First-principles data

InAuAg3La (R3m) | r2SCAN meta-GGA | volume 21.1 Å³ per atom
ordered Cd0.5Zn0.5S (Pmn2_1) | r2SCAN+D3(BJ) (remark: without LO-TO splitting) | top optical phonon 328 cm⁻¹
AuKCs3Cl3 (P4/mmm) | BEEF-vdW | shear modulus (Hill average) 5.92 GPa | Young's modulus (Hill average) 15.09 GPa | highest zone-centre vibration of the computed cell 110.3 cm⁻¹ | energy of mixing from K4AuCl3 and Cs4AuCl3 in the Pm-3m structure 20.43 meV/atom | Poisson's ratio (Hill average) 0.275 | longitudinal speed of sound in a polycrystal 2.361 km/s
post-perovskite MgGeO3, -1% biaxial strain in the (010) plane | PET-MAD-S 1.6+D3(BJ) (machine-learned potential) | energy relative to the unstrained cell 2.942 meV/atom | mean in-plane stress, positive in tension -5.246 GPa
InAlAsBi (Pmmn) | HSE06 hybrid DFT (remark: doubtful: it includes the strain energy of another functional's geometry) | energy of formation -0.06 eV per atom
TaNb2HfN4 (P3m1) | DFT (PBEsol) | resistivity at 300 K 24.9 μΩ cm
ordered TiPtSn0.75Si0.25 (P-43m) | DFT (PBEsol) | computed band gap 0.83 eV
TaGeAs (I4mm) | r2SCAN meta-GGA | energy of formation -0.22 eV per atom
CrB-type YSi, -3% uniaxial strain along [010] | DFT (PBEsol) | computed band gap 0.00 eV [lab value: unstrained YSi (Cmcm): band gap = 0 eV (metallic, no gap)]
PdRb2OSe (Imm2) | r2SCAN+D3(BJ)-ATM (remark: without LO-TO splitting) | top optical phonon 422 cm⁻¹
BaRh2Si (R-3m) | HSE06 hybrid DFT | volume 21.2 Å³ per atom
Cu3Ni2Zr (Cmmm) | r2SCAN meta-GGA | lattice constant a 4.737 Å | lattice constant b 8.203 Å | lattice constant c 4.039 Å | density 8.447 g/cm³ | mean distance to the nearest neighbour 2.453 Å | mean distance from Zr to its 6 nearest neighbours 2.735 Å
TiS (P-6m2) | MACE-MPA-0 (machine-learned potential) | energy of formation -1.44 eV per atom [lab value: TiS (P63/mmc): formation enthalpy = -269.8 kJ/mol (thermochemical tables of Kubaschewski et al.)]
ScInGe2O7 (C2), on the lattice of YScGe2O7 | r2SCAN meta-GGA | lowest optical phonon at the zone centre (negative if imaginary) 84.01 cm⁻¹ | mean electronic relative permittivity 3.634 | long-wavelength refractive index (mean over directions) 1.906
WScBaNaO6 (F-43m) | BLYP | volume 13.8 Å³ per atom
Ba3HfTi2O9 (P-3m1) | DFT (PBEsol) | computed band gap 2.21 eV